monoclinic ordered In$_{0.25}$Ga$_{0.5}$Al$_{0.25}$Sb$_{0.5}$As$_{0.5}$ (Cm), -3% uniaxial strain along [001], other dimensions held
functional: mBEEF
E(ε) − E(0): 7.226 meV/atom
uniaxial stress (+ tensile, − compressive): -3.247 GPa

rhombohedral LiH$_{3}$N$_{3}$C$_{3}$O$_{3}$Cl (R3m)
functional: MACE-MPA-0 (machine-learned potential)
mean atomic volume: 12.1 Å³ per atom
experimental value: volume = 11.57 Å³/atom (298 K, diffraction)